r2SCAN+rVV10 gives hexagonal CoSe a volume of 15.4 Å³/atom. Measurements on CoSe (P63/mmc) find a volume of 15.12 Å³/atom (diffraction).
DFT-r2SCAN gives CoPt2Se4 [Fd-3m] a volume of 19.9 Å³/atom.
DFT-HSE06 predicts that CuHf2NaSe5 [Cmcm] has a volume of 24.1 Å³/atom. When it is measured, the volume is 23.10 Å³/atom (diffraction).
r2SCAN+U predicts that FHMgNiO2 [P3m1] has a volume of 9.7 Å³/atom.
DFT-PBE gives CoCrF6 [R-3] a volume of 12.5 Å³/atom.
DFT-r2SCAN predicts that AlF6V [R-3] has a volume of 11.6 Å³/atom.
DFT-r2SCAN predicts that GaIr2Pa [P63/mmc] has a volume of 18.1 Å³/atom.
DFT-HSE06 predicts that Sr2MgF6 [I4/mmm] has a volume of 13.5 Å³/atom.
DFT-PBE gives Au7Hg2I11 [C2] a volume of 110.1 Å³/atom.
DFT-PBE predicts that Ca4LaSbAs2 [I4/mcm] has a volume of 29.3 Å³/atom.
DFT-r2SCAN gives NaSrN [P-62m] a volume of 16.8 Å³/atom.
DFT-r2SCAN gives CuGeRh [Pnma] a volume of 13.3 Å³/atom.
r2SCAN+U gives LaMnO6Ru [P312] a volume of 12.9 Å³/atom.
r2SCAN+rVV10 gives Gd3MgAu4 [Im-3m] a volume of 22.1 Å³/atom.
DFT-r2SCAN predicts that As2BaZn2 [P-3m1] has a volume of 24.1 Å³/atom. In the lab, As2BaZn2 (Pnma) shows a volume of 23.19 Å³/atom (diffraction).
r2SCAN+U gives F6FeTc [P-1] a volume of 13.1 Å³/atom.